Simulation summary

Compound & Symmetry & Case & observed & Functional & Remark & Result \\
\hline
TiWN2 & Pmmn & - & - & DFT (PBEsol) & - & formation enthalpy -1.2 eV per atom \\
HfZrSn2S8 & C2/m & - & - & DFT (PBEsol) & - & hole effective mass m_h* harmonically averaged over directions 0.337 m_0; Voigt–Reuss–Hill shear modulus 24.67 GPa; E_VRH 61.14 GPa; Poisson's ratio (Voigt–Reuss–Hill average) 0.239; longitudinal wave velocity of the polycrystalline aggregate 3.958 km s⁻¹ \\
ordered Ba0.75Ca0.25O & Cmmm, orthorhombic & - & - & rigid-ion Morse (force field) & - & volume per atom 19 Å³ per atom \\
Ti6ZnSn & Pm-3, cubic & - & - & SCAN & - & density of states within about 0.2 eV of the Fermi energy 1.108 states/eV per atom \\
Hg2ZnSeTe2 & Imm2, orthorhombic & - & - & hybrid DFT (HSE06) & - & theoretical bandgap 0.4 eV \\
YAu5As & P4/mmm & on the lattice of YPt5As & - & LDA (VWN) & - & density of states within about 0.2 eV of the Fermi energy 0.410 states/eV per atom \\
Ba4SbAs3O14 & C2/m, monoclinic & - & - & DFT (r2SCAN) & - & hole effective mass m_h* harmonically averaged over directions 1.533 m_0; frequency of the highest optical mode at Γ in the computed cell 773.5 cm^-1 \\
Rb2SnAs2 & Ibam & - & - & hybrid DFT (HSE06) & - & theoretical bandgap 1.5 eV \\
NbS2 & R-3m, rhombohedral & at 1.5 GPa & - & r2SCAN+D3(BJ) & - & relative volume variation -3.139 % \\
Hf3NbN4 & P-6m2, hexagonal & - & - & MACE-MPA-0 (machine-learned potential) & - & C44 147.2 GPa; Poisson's ratio (Voigt–Reuss–Hill average) 0.265; longitudinal wave velocity of the polycrystalline aggregate 6.366 km s⁻¹; polycrystalline transverse sound velocity 3.598 km s⁻¹; Debye temperature Θ_D from the average sound velocity 529.6 K \\
ordered Ga2.5Al0.5As2Bi & P3m1, trigonal & - & - & DFT (r2SCAN) & - & volume per atom 26 Å³ per atom \\
Ru2Co & C2/c, monoclinic & - & - & r2SCAN+rVV10 & - & density of states within about 0.2 eV of the Fermi energy 0.891 states/eV per atom; spin polarisation near the Fermi level -12.93 %; largest local spin magnetic moment μ_spin 1.659 μ_B \\
ordered Sn0.25Ge1.75C & P3m1, trigonal & ε_[11-20] = +0.5%, uniaxial & - & DFT (r2SCAN) & - & average strain perpendicular to the loading direction -0.113 % \\
ZrTi2Pt3Si3 & P3m1 & - & - & DFT (r2SCAN) & - & static k value 21 \\
Al5C3N & P63mc, hexagonal & (0001)-plane biaxial strain: +1% & unstrained Al5C3N (P63mc): highest zone-centre phonon 855 cm⁻¹ (powder, Raman backscattering) & DFT (r2SCAN) & without LO-TO splitting & highest phonon wavenumber at q = 0 (without LO–TO splitting) 894 cm^-1 \\
Sc2As & P4/nmm, tetragonal & - & - & DFT (r2SCAN) & - & density of states within about 0.2 eV of the Fermi energy 0.756 states/eV per atom; unscreened plasma energy averaged over polarisation directions 3.059 eV; free-carrier plasma energy in the ab plane 3.632 eV; intraband plasma energy for polarisation parallel to the c axis 1.296 eV; orientation-averaged ρλ product 17.23 10⁻¹⁶ Ω m²; basal-plane ρλ 12.26 10⁻¹⁶ Ω m² \\